Simulation summary

formula	symmetry	system	functional	result	measured
monoclinic Mg<sub>5</sub>Be<sub>2</sub>B<sub>12</sub>	P2/m	-	PBE	B<sub>0</sub> 141 GPa	-
monoclinic CoCrO(AsO<sub>4</sub>)	C2/c	-	r2SCAN	formation enthalpy -1.6 eV/atom	-
Te15Br2Cl2	P1	-	HSE06	theoretical smallest direct gap 1.05 eV	-
Zr2Ti4Ag3	I4/mmm	-	r2SCAN	B<sub>0</sub> 114 GPa	-
orthorhombic Na<sub>2</sub>TiO<sub>3</sub>	Cmc2<sub>1</sub>	-	r2SCANh	magnetic moment 0.0 μ_B/atom	-
tetragonal Mo<sub>5</sub>Sb<sub>4</sub>	I4/m	-	r2SCAN	magnetic moment 0.0 μ_B/atom	-
Ti2Fe3Sb2	R3m	no spin	r2SCAN+rVV10	formation enthalpy -0.2 eV/atom	-
tetragonal ZnP<sub>2</sub>N<sub>4</sub>	I-42d	-	r2SCAN	formation enthalpy -0.4 eV/atom	-
monoclinic Ta<sub>3</sub>Ir<sub>15</sub>B<sub>2</sub>	Cm	-	PBE	crystal density 20.22 g/cm^3; E<sub>hull</sub> (compound itself excluded from the hull) 42 meV/atom; E<sub>coh</sub> 7.76 eV/atom; N(E<sub>F</sub>) 0.65 per eV per atom	-
monoclinic Pb<sub>2</sub>(C<sub>2</sub>O<sub>4</sub>)Cl<sub>2</sub>	C2/m	-	HSE06	theoretical E<sub>g</sub> 4.1 eV	-
monoclinic Cs<sub>2</sub>CuBeF<sub>6</sub>	Pc	-	r2SCAN	mean atomic volume 19 Å^3/atom	-
RbCrSe	P4/nmm	-	r2SCAN	largest atomic magnetic moment 3.87 Bohr magnetons; magnetization 0.00 T; energetic preference for ferromagnetism over the lowest-lying alternative ordering -350 meV per magnetic atom	-
hexagonal SrGaSiH	P6<sub>3</sub>mc	-	HSE06	theoretical smallest direct gap 1.07 eV	-
tetragonal Ba<sub>3</sub>MnO<sub>5</sub>	I4/mcm	-	PBE	mean atomic volume 18 Å^3/atom	-
Na2RaSiO4	I-42m	-	r2SCAN	formation enthalpy -2.6 eV/atom	-
AuCu3-type YIn<sub>3</sub>	Pm-3m	-	r2SCAN	B<sub>0</sub> 61 GPa	-
orthorhombic Y<sub>2</sub>InAs	Cmcm	-	a learned potential, on a structure that the potential relaxed and DFT didn't	volume after relaxation with a machine-learning interatomic potential instead of DFT 25.81 Å^3/atom; formation energy from a machine-learning potential on its own relaxed structure without DFT relaxation -1.143 eV/atom; machine-learned force field energy above the hull of competing phases (MLFF-optimised geometry, not optimised by DFT) 40 meV/atom	-
trigonal LuCuTe<sub>2</sub>	P3m1	-	HSE06	theoretical smallest direct gap 2.12 eV	-
2H-LiTaSe<sub>2</sub>	-	-	r2SCAN	mean atomic volume 18 Å^3/atom	-
Li<sub>2</sub>WO<sub>4</sub>-IV	C2/c	-	r2SCAN+rVV10	mean atomic volume 10 Å^3/atom	volume = 10.36 Å³/atom (diffraction)
ScCuSi	P-62m	-	r2SCAN	mean atomic volume 15 Å^3/atom	-
monoclinic BaCuFeF<sub>7</sub>	Cc	-	r2SCAN	crystal density 4.87 g/cm^3; E<sub>hull</sub> (compound itself excluded from the hull) 12 meV/atom; E<sub>coh</sub> 4.55 eV/atom	-
spinel MnCr<sub>2</sub>S<sub>4</sub>	-	-	HSE06	magnetic moment 1.6 μ_B/atom	saturation moment per atom = 0.171 μB (spinel, canted Yafet-Kittel spin structure)
monoclinic Eu<sub>2</sub>Ir<sub>2</sub>HgSn<sub>3</sub>	Cm	-	r2SCAN	formation enthalpy -0.6 eV/atom	-